Task: estimate the HSE result for Pt4PdFe in P4/mmm.
Answer: calculated energy band gap 0.00 eV

Task: estimate the r²SCAN result for Au2IrMg3La3 in P-62m.
Answer: Bader partial charge averaged over La sites 1.36 e, Bader partial charge averaged over Mg sites 1.34 e, Bader partial charge averaged over Ir sites -3.63 e and Bader partial charge averaged over Au sites -2.23 e

Task: estimate the r²SCAN result for Ir2LaGe2 in I4/mmm.
Answer: reflectivity at 450 nm 45 %, reflectivity at 550 nm 43 %, reflectivity at 633 nm 45 % and reflectivity at 650 nm 45 %

Task: estimate the r²SCAN result for Ti2Pr6O6S7 in P21/m (remark: 4f levels left out).
Answer: ΔE_hull 2 meV atom⁻¹ and crystallographic density Dx 5.34 g cm⁻³

Q: What does r²SCAN+rVV10 give for SnMnCu2TeSe3 in Cm?
A: The V/N is 24.6 Å^3/atom.

Task: estimate the r²SCAN result for PdNiLa3 in P21/m.
Answer: La 5d PDOS at EF (states/eV/La atom) 0.95, La 4f PDOS at EF (states/eV/La atom) 0.089, Ni 3d PDOS at EF (states/eV/Ni atom) 0.33 and Pd 4d PDOS at EF (states/eV/Pd atom) 0.13

Q: What does r²SCAN give for Rb3Ba2RhO6 in C2/m?
A: The spontaneous magnetization is 0.10 T.

In experiments on CePdGa6 (P4/mmm), the saturation moment per atom is 0.1375 μB (layered tetragonal, single crystal, in a saturating field, 2 K, SQUID magnetization).
Task: estimate the r²SCAN result for CePdGa6 in P4/mmm.
Answer: net spin moment 0.13 μ_B/atom

Task: estimate the r²SCAN+U+rVV10 result for Fe2TlBr6Cl2 in P-3.
Answer: average on-site plus induced spin moment μs per Fe 4.5 μ_B

Task: estimate the r²SCAN result for Ta2V4C3P3 in C2/c.
Answer: unscreened intraband plasma energy 3.37 eV, minimum principal-axis bare plasma energy ħω_p,min 3.23 eV, lowest plasmon energy 22.51 eV, solar absorptance at zero transmittance 45 %, fraction of daylight transmitted by a 10-nm-thick film 24 % and energy width ΔE of the hyperbolic window 0.00 eV

Q: What does r²SCAN give for SnIn3Ir in C2/m?
A: The real part of the dielectric function at 633 nm is -5.6 and the imaginary part of the dielectric function at 633 nm is 17.

Task: estimate the r²SCAN+U result for VSnBa2O6 in I4/mmm.
Answer: electric field gradient Vzz at Ba -3.43 ×10²¹ V/m², EFG asymmetry parameter η at the Ba site 0.00, absolute value of the nuclear quadrupole coupling constant of barium 19.6 MHz, frequency of the uppermost Ba NQR line 9.78 MHz, electric field gradient Vzz at Sn 8.07 ×10²¹ V/m² and EFG asymmetry parameter η at the Sn site 0.00

Task: estimate the r²SCAN result for SnFe6Y12 in Im-3.
Answer: absolute value of the spin moment μS at the Fe site (SOC included) 2.24 μ_B and net spin moment μS from a spin-orbit calculation 8.84 μB per formula unit

Q: What does r²SCAN give for GaIn2Ir2 in Ibam?
A: The ΔHf is -0.28 eV per atom.

Q: What does r²SCAN give for Sn6Rh4Ba in I-42m?
A: The reflectivity at 450 nm is 51 %, the reflectivity at 550 nm is 53 %, the reflectivity at 633 nm is 52 % and the reflectivity at 650 nm is 52 %.

Q: What does r²SCAN shifted to the HSE06 gap give for 2H-LiTaSe2 in P63/mmc?
A: The n(0) is 3.39, the electronic part of the relative permittivity (εel) is 11.5, the real refractive index (589 nm) is 4.39, the static electronic birefringence is 0.684, the birefringence value (Δn) at λ = 589 nm is 1.520 and the energy at which direct absorption first reaches 1 per micrometre is 1.81 eV.

Task: estimate the r²SCAN result for CrNiRu in P21/m.
Answer: absolute value of the nuclear quadrupole coupling constant of nickel 6.40 MHz, frequency of the uppermost Ni NQR line 3.22 MHz, electric field gradient Vzz at Ru 1.87 ×10²¹ V/m², EFG asymmetry parameter η at the Ru site 0.19, absolute value of the nuclear quadrupole coupling constant of ruthenium 20.8 MHz and frequency of the uppermost Ru NQR line 6.20 MHz

Task: estimate the r²SCAN result for TaBiBaO6 in P-31c.
Answer: Ta 5d electron count per atom (filled states) 2.3, centroid of the occupied Ta 5d PDOS (E_VBM = 0) -2.96 eV, O 2p electron count per atom (filled states) 5.0 and centroid of the occupied O 2p PDOS (E_VBM = 0) -1.59 eV

Task: estimate the r²SCAN result for CeSr6O8 in Fm-3m.
Answer: ΔE_hull 37 meV atom⁻¹, E_coh 5.60 eV per atom and crystallographic density Dx 4.85 g cm⁻³

Q: What does r²SCAN+U give for MnRhSnO6 in P42nm?
A: The net spin moment is 0.22 μ_B/atom.

Task: estimate the r²SCAN result for MgBa5 in C2/m.
Answer: crystallographic density Dx 3.34 g cm⁻³

Task: estimate the r²SCAN+rVV10 result for BaNd2S4 in Pnma.
Answer: electron effective mass along the b axis 0.45 m_0, electron effective mass along the c axis 0.58 m_0 and electron effective mass along [100] 0.85 m_0

Task: estimate the r²SCAN result for Ca3Sr2P4 in P21/c.
Answer: pressure coefficient of the band gap dE_g/dP -33.2 meV/GPa, calculated band gap volume deformation potential 1.69 eV, calculated volume deformation potential of the minimum direct band gap 1.82 eV and bulk modulus 50.8 GPa

Task: estimate the r²SCAN result for Nb2Se in C2/m.
Answer: Bader partial charge averaged over Nb sites 0.52 e and Bader partial charge averaged over Se sites -1.04 e

Task: estimate the r²SCAN result for ZnRhNiSc in F-43m.
Answer: interband ε2 at 3 eV 13 and interband ε2 at 5 eV 11

Task: estimate the r²SCAN result for AlPt6Sc in P4/mmm.
Answer: V/N 15.2 Å^3/atom

Q: What does r²SCAN give for Al2ZrSc in Cmmm?
A: The ωp is 3.85 eV, the Fermi velocity vF (rms) is 4.16 ×10⁵ m/s, the λ × ρ0 is 14.8 ×10⁻¹⁶ Ω m², the smallest intraband plasma frequency is 3.73 eV, the ωp,max is 4.04 eV and the resistivity scaling figure of merit ρλ for the best axis is 14.3 ×10⁻¹⁶ Ω m².

Q: What does r²SCAN give for Al3MnLa3Ge2 in P-62m?
A: The electronic density of states at the Fermi level N(EF) is 0.43 per eV per atom.

Task: estimate the r²SCAN result for AuFeMn2N in P4/mmm.
Answer: shear modulus 74.9 GPa, modulus of elasticity 195 GPa, Poisson ratio (ν) 0.30, crystallographic density Dx 10 g cm⁻³, bulk modulus 164 GPa and Ranganathan–Ostoja-Starzewski anisotropy index 0.43

Task: estimate the r²SCAN result for Al2Pd8Sb in C2/m.
Answer: L* (CIELAB colour) 80, a* (CIELAB colour) 0.00, CIE 1976 b* coordinate 6 and metric chroma C*ab 6

Task: estimate the r²SCAN result for Pb4AuRb3 in Pmmn.
Answer: Pb 6p electron count per atom (filled states) 2.8 and centroid of the occupied Pb 6p PDOS (E_VBM = 0) -1.48 eV

Task: estimate the r²SCAN result for Li4Ge in P213.
Answer: ΔE_hull 3 meV atom⁻¹, E_coh 2.37 eV per atom and crystallographic density Dx 2.06 g cm⁻³